Computed values

- CaGaGe in Pnma: DFT (r2SCAN) plasma frequency 3.60 eV, vF,rms 6.21 ×10⁵ m/s, ρ0 × λ 26.1 ×10⁻¹⁶ Ω m², minimum plasma frequency 2.30 eV, highest plasma frequency ωp in any direction 4.38 eV, ρλ along the most favorable axis 19.2 ×10⁻¹⁶ Ω m²
- Mg(H₂PO₂)₂·6H₂O in P4₂/nmc: r2SCAN+rVV10 average volume per atom 9 Å³ per atom; vs experiment: volume = 9.40 Å³/atom (295 K, diffraction)
- Ca₂NiCu in R3m: r2SCAN+rVV10 ρλ figure of merit along the worst transport axis 17.7 ×10⁻¹⁶ Ω m²
- C9H8N2O7S in P-1: r2SCAN+rVV10 average Bader volume per C atom 9.2 Å3, average Bader volume per H atom 3.4 Å3, average Bader volume per O atom 16.3 Å3, average Bader volume per N atom 10.0 Å3, average Bader volume per S atom 4.9 Å3
- Zn(IO3)2·2H2O in P-1: r2SCAN+rVV10 elastic stiffness C44 30.9 GPa, elastic stiffness C55 32.2 GPa, elastic stiffness C66 17.1 GPa, elastic stiffness C14 -0.4 GPa, elastic stiffness C15 0.2 GPa, elastic stiffness C16 -2.0 GPa
- Ag2NiCl4 in Cmmm: r2SCAN+U effective mass of holes in the a direction 0.45 m_0, c-axis hole mass mh,c 0.69 m_0, effective mass of holes in the b direction 6.5 m_0
- Zr₆CBi in R3̄: DFT (r2SCAN) absorption cross section per particle volume (C_abs/V) for a small sphere immersed in water, 400 to 700 nm 13 μm²/μm³, absorption cross section per particle volume (C_abs/V) for a small sphere immersed in water, 700 to 1350 nm 4.6 μm²/μm³
- Sc₂HfGa in P4/mmm: DFT (r2SCAN) number of electrons in occupied 3d states per Sc atom 1.8, band center ε_3d − EF of occupied Sc states -1.43 eV, number of electrons in occupied 5d states per Hf atom 3.1, band center ε_5d − EF of occupied Hf states -1.15 eV, number of electrons in occupied 4s states per Ga atom 1.3, band center ε_4s − EF of occupied Ga states -6.52 eV
- K₂CuCl₃ in Pnma: r2SCAN+rVV10 linear pressure coefficient of Eg 140 meV/GPa, computed bandgap volume deformation potential αV -3.55 eV, bulk modulus B 25.3 GPa
- YPt₇P₂ in I4/mmm: DFT (r2SCAN) number of electrons in occupied 4d states per Y atom 2.2, band center ε_4d − EF of occupied Y states -3.86 eV, number of electrons in occupied 5d states per Pt atom 8.9, band center ε_5d − EF of occupied Pt states -3.99 eV, number of electrons in occupied 3p states per P atom 3.5, band center ε_3p − EF of occupied P states -6.71 eV
- La2Ni3Si in Fmmm: DFT (r2SCAN) plasma frequency 2.14 eV, vF,rms 2.48 ×10⁵ m/s, ρ0 × λ 28.8 ×10⁻¹⁶ Ω m², minimum plasma frequency 2.10 eV, highest plasma frequency ωp in any direction 2.21 eV, ρλ along the most favorable axis 26.1 ×10⁻¹⁶ Ω m²
- Nb4V2Si5 in Ibam: DFT (r2SCAN) plasma frequency 2.66 eV, vF,rms 2.62 ×10⁵ m/s, ρ0 × λ 20.0 ×10⁻¹⁶ Ω m², minimum plasma frequency 2.04 eV, highest plasma frequency ωp in any direction 3.13 eV, ρλ along the most favorable axis 15.9 ×10⁻¹⁶ Ω m²
- CaMg₂Ga₆ in P6/mmm: DFT (r2SCAN) ρλ figure of merit along the worst transport axis 15.4 ×10⁻¹⁶ Ω m²
- Nb6NiAl2 in P-62m: DFT (r2SCAN) ε″ (interband, 0.5 eV) 52, ε″ (interband, 0.75 eV) 49, ε″ (interband, 1 eV) 49, ε″ (interband, 1.25 eV) 40, ε″ (interband, 1.5 eV) 36, ε″ (interband, 2 eV) 29
- Mn2ZnGe in P4/mmm: DFT (r2SCAN) ε″ (interband, 3 eV) 17, ε″ (interband, 5 eV) 9.6
- LaPdCuAu in R3m: DFT (r2SCAN) intensity reflection coefficient at 450 nm 48 %, intensity reflection coefficient at 550 nm 53 %, intensity reflection coefficient at 633 nm 57 %, intensity reflection coefficient at 650 nm 57 %
- Sr₂Ir₃ZnSn₄ in P4̄m2: DFT (r2SCAN) number of electrons in occupied 5p states per Sn atom 3.0, band center ε_5p − EF of occupied Sn states -3.24 eV
- Sc3IrPd2Al3 in P-62m: DFT (r2SCAN) unscreened Drude plasma frequency ħω_p 3.30 eV, minimum principal-axis bare plasma energy ħω_p,min 2.66 eV, energy of the lowest-lying plasmon 14.02 eV, −ε1/ε2 at 633 nm 0.13, αs (opaque sample) 42 %, daylight transmittance of a 10 nm film 33 %
- CaScRh in P4/nmm: DFT (r2SCAN) lightness (L*) 69, a* (CIELAB colour) 8, b* -6, CIELAB chroma C* 10
- Mn(C3H6O)2(SCN)2 in P-1: r2SCAN+rVV10 effective mass of holes in the a direction 1.5 m_0
- KSrRhCl₆ in P3̄1c: r2SCAN+rVV10 first-neighbor distance r(Rh–Cl) 2.36 Å, first-neighbor distance r(Sr–Cl) 2.89 Å, first-neighbor distance r(K–Cl) 3.06 Å
- Ag₅Au₃S₄ in P1: DFT (r2SCAN) formation energy relative to the convex hull 35 meV per atom, cohesive energy per atom 3.14 eV atom⁻¹, theoretical density 7.69 g/cm3, E_form (SOC) -0.101 eV atom⁻¹
- SrTaNbIr2 in I-4m2: DFT (r2SCAN) ε″ (interband, 0.5 eV) 30, ε″ (interband, 0.75 eV) 40, ε″ (interband, 1 eV) 28, ε″ (interband, 1.25 eV) 16, ε″ (interband, 1.5 eV) 14, ε″ (interband, 2 eV) 14
- Ti₂Pt₈Si in Immm: DFT (r2SCAN) lightness (L*) 81, a* (CIELAB colour) -1, b* -1, CIELAB chroma C* 1